Calculations on Hf9InO21Ta (P-1) with r²SCAN yield a mean surface energy of the equilibrium shape of 0.48 J/m², a share of the equilibrium shape on its main form of face of 74 %, a flatness of the equilibrium shape of 5.94, an elongation of the equilibrium shape of 1.03, a sphericity of the equilibrium shape of 0.55 and a formation energy of a 5 nm particle of -3.480 eV per atom. With r²SCAN, we obtain for LiSrGaAl2N4 (P-1) a density of 4.31 g/cm³, an energy above competing phases of 4 meV/atom and a cohesive energy of 4.76 eV/atom. With r²SCAN, we obtain for CInNbTa (P-3m1) a volume of 16 Å³ per atom. Calculations on BiScTeO6 (P-31c) with r²SCAN yield a density of 6.52 g/cm³, an energy above competing phases of 24 meV/atom and a cohesive energy of 4.80 eV/atom. With r²SCAN, we obtain for AlAs2GaSe4Zn4 (Pmm2) a binding energy of a hydrogen-like donor of 15.3 meV, an orbital radius of a hydrogen-like donor of 45.1 Å and a static permittivity that screens a point charge of 10.4. Calculations on Al2Co3Mn (P4/mmm) with r²SCAN yield a magnetic moment of 0.0 μB per atom. Calculations on BaI3In (Pnma) with PBEsol ΔSCF, scaled to measurement yield an estimated energy of Ce³⁺'s lowest 4f-5d absorption of 3.44 eV. Calculations on AuK2ORb (I212121) with r²SCAN yield a formation energy of -0.8 eV per atom. Calculations on B20Sc11Tl2 (P-6m2) with r²SCAN yield a formation energy of -0.8 eV per atom. With r²SCAN, we obtain for the (113) facet of AlIrPt8Zn2 (P4/mmm) an adsorption energy of whole H2O in r2SCAN of -0.56 eV. With r²SCAN, we obtain for the (0001) surface of W2RuN (P-6m2) a surface energy of 2.6 J/m². Calculations on CoNiZn (P-3m1) with r²SCAN (remark: the magnetic order is undecided) yield a largest atomic moment of 1.98 μB, a magnetisation of 0.00 T, a size of the spin polarisation at Fermi level of 0.00 % and a lead of parallel spins over the best other order of -1 meV per magnetic atom. With r²SCAN, we obtain for the (10-12) facet of N4Nb3Ta (P-6m2) a surface energy of 3.0 J/m². With r²SCAN, we obtain for BCoRe (Pnma) a magnetic moment of 0.0 μB per atom. Calculations on ReI3 (C2/m) with HSE06 yield a calculated least direct gap of 1.12 eV and a calculated band gap with spin-orbit coupling of 1.12 eV. Calculations on the (001) facet of Ga2NbRh3 (P4/nmm) (sites: 2) with RPA, on RPBE's structures yield an adsorption energy of H in the RPA of -0.27 eV. With r²SCAN, we obtain for Lu4O12Zr3 (P-1) a magnetic moment of 0.0 μB per atom. With r²SCAN, we obtain for Ba38O39 (I4/m) a formation energy of -2.7 eV per atom. Calculations on B2O4Sn (Ama2) with r²SCAN yield a shear modulus of 102 GPa and a Young's modulus of 252 GPa. Calculations on ScGaO3 (C2/m) with r²SCAN yield a formation energy of -3.0 eV per atom. With r2SCAN+rVV10, we obtain for Cs2Ge2O7Si (P-1) a shear modulus of 25 GPa and a Young's modulus of 66 GPa. Calculations on CuO4Se (P-1) with r²SCAN yield a volume of 14 Å³ per atom. With PBEsol, we obtain for the (10-12) facet of Ni2Sn (P63/mmc) (non-spin-polarized) a surface energy of 1.4 J/m². Calculations on the (010) facet of Al2LiN6TaW2 (Cmc21) with r²SCAN yield an ionization energy of 3.8 eV. Calculations on Ge2HfO7Sr (C2) with r2SCAN+rVV10 yield a bulk modulus of 118 GPa. Calculations on Br6Lu3Tb (C2/m) with r2SCAN+rVV10 yield a shear modulus of 13 GPa and a Young's modulus of 32 GPa. With r²SCAN, we obtain for the (112) surface of Cs2Ba4CuZn4Ge4Si25 (I-4) a surface energy of 0.9 J/m². With r2SCAN+rVV10, we obtain for the (010) facet of BO8TcTe (C2221) a semilocal ionisation energy of 6.34 eV and a semilocal electron affinity of 6.06 eV. Calculations on BaMgO2 (P3121) with r2SCAN+rVV10 yield a magnetic moment of 0.0 μB per atom. With r²SCAN, we obtain for NaO8Sr6 (P21/m) a largest atomic moment of 0.33 μB, a magnetisation of 0.00 T and a lead of parallel spins over the best other order of -13 meV per magnetic atom. Calculations on RbCrO2 (P63/mmc) with r²SCAN yield a density of 5.43 g/cm³ and a cohesive energy of 4.50 eV/atom. Calculations on Ti2Mo4Ga (Pnma) (no spin) with r²SCAN yield a formation energy of -0.1 eV per atom.